First-principles data

NbV₃Co₄Si₄ in P4̄3m, #215 was studied in r²SCAN, where its bulk modulus equals 207 GPa.

Mg₃W₃Si₄O₁₀S₆F₂ in Cm, #8 was studied in Slack's formula on r²SCAN+rVV10's elastic constants, where its lattice thermal conductivity at 300 K by Slack's formula equals 1.6 W/(m K).

Within r²SCAN, Zn₅Ga₁₂O₂N₁₄ in Imm2, #44 is found to have a shear modulus of 33 GPa and a Young's modulus of 90 GPa.

The (221) face of L12-ordered Fe₃Pt was studied in r²SCAN, where its surface energy equals 2.14 J/m².

Within r²SCAN, HfTa2O7 in Pnna is found to have an energy of formation of -3.27 eV per atom.

Mn₃NbO₈ in P1, #1 (gap: HSE06, wavelength: 163, thickness: 500) was studied in r²SCAN with independent particles and HSE06's gap, where its spread of the onset of absorption between polarisations equals 0.04 eV, its absorption coefficient at 163 nm equals 143.23 per μm, its limiting solar efficiency of a film 500 nm thick equals 8.1 % and its electronic permittivity by independent particles equals 6.64.

BaGa2SiS6 in P1 was studied in r²SCAN, where its volume equals 23.3 Å³ per atom.

Within r²SCAN, Ti₃Cu₅ZnIn in R3m, #160 (remark: the magnetic order is undecided) is found to have a largest atomic moment of 0.45 μB, a magnetisation of 0.00 T, a size of the spin polarisation at Fermi level of 0.00 % and a lead of parallel spins over the best other order of -1 meV per magnetic atom.

Within r²SCAN, MgBe₂P₂ in P3̄m1, #164 is found to have a density of 2.43 g/cm³, an energy above competing phases of -81 meV/atom and a cohesive energy of 3.80 eV/atom.

Within r²SCAN+rVV10, Pb5Bi4Ge2Te13 in P1 is found to have a calculated least direct gap of 0.83 eV.

Tl₈Cd₃Zn₉Te₁₆ in P1, #1 was studied in HSE, where its calculated band gap equals 1.94 eV.

MgZnO₂ in Pmc2₁, #26 was studied in r²SCAN, where its calculated band gap equals 2.66 eV. In experiments on Mg0.5Zn0.5O (alloy), the band gap is 4.5 eV (film, metastable solid solution).

La₄NdRu₄As₂P₂O₆ in I4/mmm, #139 was studied in GGA-PBEsol, where its phonon-limited resistivity at 300 K along the best direction equals 21.21 μΩ cm, its ratio of the highest to the lowest resistivity by direction equals 527.11, its phonon-limited resistivity at 77 K by Ziman's formula equals 4.07 μΩ cm, its rise of the phonon-limited resistivity with temperature at 300 K equals 0.386 % per K, its Drude lifetime of the electrons at 300 K equals 23.0 fs and its plasma energy in PBEsol equals 2.59 eV.

BN in P63/mmc (carriers: holes) was studied in full matrix elements in PBEsol, on HSE06's bands, where its hole mobility from full matrix elements equals 110 cm²/(V s).

Within r²SCAN, the (100) face of ZrTi₂N₄ in Fd3̄m, #227 (remark: may be polar) is found to have a surface energy of 2.17 J/m².

Within r²SCAN, CsBaSb in P6̄2m, #189 is found to have a shear modulus of 9 GPa and a Young's modulus of 24 GPa.

MgBeSiO₄ in Cmcm, #63 was studied in r²SCAN, of the electrons alone, at long wavelengths, where its birefringence equals 0.029 and its refractive index equals 1.690.

Fe9Ga2Ge3Te8 in P-6m2 was studied in r²SCAN, where its density equals 6.36 g/cm³, its energy above competing phases equals 32 meV/atom, its cohesive energy equals 3.66 eV/atom and its states at Fermi level equals 0.36 per eV per atom.

ZnInNS in Pmn2₁, #31 was studied in HSE, where its calculated band gap equals 1.39 eV.

CoBO₃ in R3̄c, #167 was studied in GLLB-SC, where its calculated excess of the least direct gap over the band gap in GLLB-SC equals 0.07 eV.

Within r²SCAN with independent particles and HSE06's gap, where absorption reaches 1 per μm, CuAlAs₄ in P4₁, #76 (gap: HSE06, wavelength: 589, thickness: 500) (remark: by direct transitions alone, 0.42 eV above the indirect gap) is found to have a photon energy at which absorption reaches 1 per μm of 1.60 eV.

InGa₁₈AlN₂₀ in Pmm2, #25 (temperature: 300, bands: hse06, carriers: holes, doping: 19) was studied in derived from HSE06 and from r²SCAN's bands fitted to HSE06's (with spin-orbit coupling), where its calculated band gap with spin-orbit coupling equals 2.56 eV.

Within r²SCAN, MgHf₂N₃ in Cmmm, #65 is found to have a volume of 11.2 Å³ per atom.

Within strained cells' stresses (r²SCAN), SnSe2 in I-42d (temperature: 900, bands: hse06, carriers: holes, doping: 19) is found to have a longitudinal modulus, as AMSET was given it of 24 GPa.

Within r²SCAN, MgAl₂Si₂ in P3̄m1, #164 (spin-orbit: if heavy) is found to have a logarithmic mean energy of the phonons that couple in r2SCAN, with any correction for spin-orbit coupling of 18.3 meV and a product of λ and the phonons' mean square energy in r2SCAN, with any correction for spin-orbit coupling of 167 meV².

WN in Pm-3m was studied in r²SCAN, where its volume equals 11.5 Å³ per atom. As measured, WN (P-6m2) has a volume of 10.23 Å³/atom (diffraction).

beta′-CuZn was studied in phonons alone in r²SCAN, at 300 K, where its mean free path of electrons at 300 K in r2SCAN equals 18.7 nm.

Within r²SCAN, LiCu₂O₃ in Cc, #9 is found to have a shear modulus of 47 GPa and a Young's modulus of 119 GPa.

CdNb6S8 in P-3 was studied in r²SCAN, where its energy of formation equals -1.20 eV per atom.

Within Boltzmann equation in r²SCAN, PbHfGeO₅ in P1̄, #2 (temperature: 300) is found to have a mean lattice thermal conductivity at 300 K by the Boltzmann equation in r2SCAN of 1.96 W/(m K), a lattice thermal conductivity in its worst direction at 300 K by the Boltzmann equation in r2SCAN of 1.66 W/(m K), a ratio of the best direction's lattice thermal conductivity to the worst's at 300 K by the Boltzmann equation in r2SCAN of 1.40, a mean width of the phonons, as a share of their frequency, in r2SCAN at 300 K of 3.2 % and a share of the lattice thermal conductivity that is tunnelling between modes at 300 K by the Boltzmann equation in r2SCAN of 19.81 %.

Within r²SCAN+rVV10, Ti₃Ru₃AsP₂ in P6̄2m, #189 is found to have a bulk modulus of 230 GPa.

LiZn3AlO8H8Br4Cl2 in P1 was studied in r²SCAN+rVV10 with independent particles and HSE06's gap, where its spread of the onset of absorption between polarisations equals 2.64 eV, its electronic permittivity by independent particles equals 3.92 and its limiting solar efficiency of a film 500 nm thick equals 2.7 %.